trigonal HfZr₃N₄ in #156, (011̄1) surface by DFT (r2SCAN) -> surface energy 2.11 J/m2
monoclinic BaMg₃Al₂Si₂O₁₀F₂ in #5, temperature: 300 by Boltzmann equation in r2SCAN -> mean lattice thermal conductivity at 300 K by the Boltzmann equation in r2SCAN 4.60 W/(m K), lattice thermal conductivity in r2SCAN at 300 K in the worst direction 1.89 W/(m K), ratio of the lattice thermal conductivity in r2SCAN at 300 K in the best direction to that in the worst 3.2, mean width of the phonons, as a share of their frequency, in r2SCAN at 300 K 1.5 %, share of the lattice thermal conductivity that is tunnelling between modes at 300 K by the Boltzmann equation in r2SCAN 11.16 %
orthorhombic CsY₂Ag₃Te₅ in #63, temperature: 300 by Boltzmann equation in r2SCAN -> mean lattice thermal conductivity in r2SCAN at 300 K 0.66 W/(m K), lattice thermal conductivity in its worst direction at 300 K by the Boltzmann equation in r2SCAN 0.51 W/(m K), ratio of the best direction's lattice thermal conductivity to the worst's at 300 K by the Boltzmann equation in r2SCAN 1.70, mean width of the phonons, as a share of their frequency, at 300 K by the Boltzmann equation in r2SCAN 6.45 %, share of the lattice thermal conductivity that is tunnelling between modes at 300 K by the Boltzmann equation in r2SCAN 27.58 %
rhombohedral Pd₃In₂S₂ in #166 by DFT (r2SCAN) -> volume 19.0 Å³/atom
L21 Co₂MnSn by DFT (r2SCAN) -> formation energy -0.13 eV/atom; vs expt.: formation enthalpy -62.5 kJ/mol (give or take 0.029, at 298 K, by direct synthesis calorimetry)
Zn2GeP2Te in I-4m2 by hybrid DFT (HSE06) -> computed band gap 0.70 eV
hexagonal DyHS in #194 by hybrid DFT (HSE06) (remark: 4f levels left out) -> computed least direct gap 2.60 eV
Cu2Zn2SiS2Cl2 in I-4m2 by hybrid DFT (HSE06) -> computed band gap 2.69 eV
SiPOF5 in P21/m by the Bethe-Salpeter equation for an X-ray absorption spectrum (on r2SCAN's bands) -> cross-section at the first peak of the P K edge by the Bethe-Salpeter equation 1.21 Mb
orthorhombic BaCuScS₃ in #63 by AMSET without the carriers' screening of phonons (r2SCAN's bands fitted to HSE06's, with spin-orbit coupling) -> share of polar phonons in the pure crystal's scattering of electrons at 600 K 100 %, ratio of the best axis's peak power factor with electrons at 600 K by AMSET to the worst axis's at that doping 4.1, peak power factor with electrons at 600 K by AMSET along the best axis 7.4 μW/(cm K²), conductivity with 10¹⁹ electrons per cm³ at 600 K by AMSET 15 S/cm, mobility with 10¹⁹ electrons per cm³ at 600 K by AMSET 10 cm²/(V s)
tetragonal Cu₂SiO₄ in #132 by r2SCAN+U -> density 4.70 g/cm³, energy above competing phases 101 meV/atom
half-Heusler VCoGe by DFT (r2SCAN) -> shear modulus 100 GPa, Young's modulus 256 GPa
orthorhombic distrontium cerate (Sr₂CeO₄) in #62 by DFT (r2SCAN) -> volume 16.1 Å³/atom
Ge2SeS in P21/m by r2SCAN+D4 -> formation energy -0.25 eV/atom
GaAl3Se6 in P3 by DFT (r2SCAN) -> net magnetic moment 0.00 μB/atom
monoclinic Cs₂Sn₂Te₅ in #15 by r2SCAN+rVV10 -> volume 44.8 Å³/atom
Zr4ON3 in Pm-3m, (310) surface by DFT (r2SCAN) -> surface energy 1.92 J/m2
tetragonal TiNiPt₂ in #123, (111) surface, non-spin-polarized by DFT (r2SCAN) -> work function 5.15 eV
double perovskite Ba₂ScTaO₆ in #225 by an optimally tuned hybrid with spin-orbit coupling -> computed band gap 5.20 eV; vs expt.: band gap 4.66 eV (powder, diffuse reflectance)
tetragonal BeB₂O₄ in #122 by DFT (r2SCAN) -> energy above competing phases 124 meV/atom
rhombohedral Mg₂Zr₂(TeO₆)(BO₃)₂ in #146 by DFT (r2SCAN) -> net magnetic moment 0.00 μB/atom
rhombohedral CeSbNTe₂ in #166 by DFT (r2SCAN) -> bulk modulus 30 GPa
tetragonal Nb₂Mo₃Ge₃ in #87 by DFT (r2SCAN) -> density 9.17 g/cm³, energy above competing phases 6 meV/atom, cohesive energy 5.49 eV/atom, states at Fermi level 0.51 per eV per atom
AuCu3-type ThSn₃ by DFT (r2SCAN) -> density 9.15 g/cm³, cohesive energy 4.35 eV/atom, states at Fermi level 0.686 per eV per atom; vs expt.: density 9.3 g/cm³ (L12, 298 K, X-ray powder diffraction)